First-principles data

L12 Rh3Ta / r2SCANh / formation energy from the elements -0.7 eV atom⁻¹
rhombohedral B6O (R-3m, No. 166) / RPBE / volume 8 Å³ per atom [experiment: volume 7.34 Å³/atom (diffraction)]
perovskite BaZrS3 (Pnma) / revPBE / formation energy from the elements -1.8 eV atom⁻¹
Fe2TiO4 (Imma) / rev-vdW-DF2 / net magnetization 0.0 μB/atom [experiment: Fe2TiO4 (spinel, Fd-3m): saturation moment per atom 0.0514 μB]